## IMgO₆Tl in P312, no. 149
r²SCAN results
magnetic moment per atom: 0.00 μB per atom

## Ba₂NiP(1 1 0) in Cmcm, no. 63, without spin polarization
r²SCAN results
surface energy: 0.21 J m⁻²

## β-GaSe in P63/mmc
r2SCAN+rVV10 results
computed electronic band gap: 1.47 eV
observed: band gap 2.0 eV

## Be₄N₄Sr₃Te in P4/nbm, no. 125, neutral N monovacancy
r²SCAN results
net moment change per monovacancy (ΔM_vac): 0.00 Bohr magnetons

## Pb₃Y in Pm3̄m, no. 221
PBE results
magnetic moment per atom: 0.00 μB per atom

## GaHgInS₄ in I4̄, no. 82
HSE06 results
computed smallest direct gap: 2.38 eV

## leiteite (As₂O₄Zn)
HSE06 results
computed electronic band gap: 4.86 eV

## GaIn₂Ni₂(0001) in P3̄m1, no. 164, without spin polarization
r²SCAN results
vacuum work function: 4.11 eV